Task: estimate the r²SCAN+D3(BJ) result for monoclinic Te2AsPCl2 (Cm, No. 8).
Answer: formation energy -0.30 eV/atom

Q: What does GGA-PBEsol give for orthorhombic ordered Sc0.6In0.4N (Immm, No. 71) (biaxially strained by +1.5% in the (100) plane)?
A: The energy relative to the unstrained cell is 6.827 meV/atom and the mean in-plane stress, positive in tension is 6.091 GPa.

Q: What does r2SCAN meta-GGA give for MgZn3Hg2Te6 (C2) (-1.6% biaxial strain in the (001) plane)?
A: The mean electron effective mass is 0.10 m_e.

Q: What does MACE-MPA-0 (machine-learned potential) give for LaZr2Al (Cmcm)?
A: The formation energy is -0.18 eV/atom.

Task: estimate the HSE06 hybrid DFT result for tetragonal Y2Co5Sb2 (P4/mmm, No. 123).
Answer: computed band gap 0.00 eV

Q: What does r2SCAN meta-GGA give for rhombohedral NiO (R-3m, No. 166) (remark: doubtful)?
A: The hole mass (harmonic mean over directions) is 1.119 m_e.
As measured, NiO (rocksalt, Fm-3m) has a hole mass of 6 m_e.

Task: estimate the r2SCAN meta-GGA result for orthorhombic Sr2Pd2Ag (Immm, No. 71).
Answer: elastic Debye temperature 210.2 K

Task: estimate the GGA-PBEsol result for RbMgP (P4/nmm).
Answer: elastic Debye temperature 284.7 K

Q: What does HSE06 hybrid DFT give for tetragonal PdNiSn (P4/nmm, No. 129) (remark: doubtful: the cell is unstable against strain in DFT)?
A: The bulk modulus is 145 GPa.

Task: estimate the DFT-LDA result for TaCr2C2 (R-3m) (remark: doubtful: it includes the strain energy of another functional's geometry).
Answer: formation energy -0.21 eV/atom

Task: estimate the r2SCAN meta-GGA result for triclinic K2Sn4SeS7 (P1, No. 1) (+3% biaxial strain parallel to (010), zero out-of-plane strain) (remark: doubtful).
Answer: hole mass (harmonic mean over directions) 2.804 m_e

Q: What does HSE06 hybrid DFT give for orthorhombic ordered SnS0.75Se0.25 (Pmm2, No. 25) (in the Pb4S3Se lattice)?
A: The computed band gap is 1.17 eV.
Experiment gives SnS0.75Se0.25 (alloy, orthorhombic, Pnma) a smallest direct gap of 1.2 eV (film, UV-Vis transmission).

Task: estimate the r²SCAN+D3(BJ) result for ZrS2 (R-3m).
Answer: lattice constant a 3.672 Å, lattice constant c 35.40 Å, density 3.744 g/cm³ and mean distance to the nearest neighbour 2.563 Å
In experiments on ZrS2 (hexagonal, P-3m1), the density is 3.87 g/cm³.

Task: estimate the GGA-PBEsol result for trigonal Pd2SbTe3 (P-3m1, No. 164).
Answer: lowest optical phonon at the zone centre (negative if imaginary) 74.45 cm⁻¹

Task: estimate the vdW-DF2 result for orthorhombic MnFeCo3Ni3 (Cccm, No. 66).
Answer: net magnetic moment 1.50 μB/atom

Q: What does PET-MAD-S 1.6 (machine-learned potential) give for tetragonal TiAl4 (I4/m, No. 87)?
A: The bulk modulus is 85 GPa.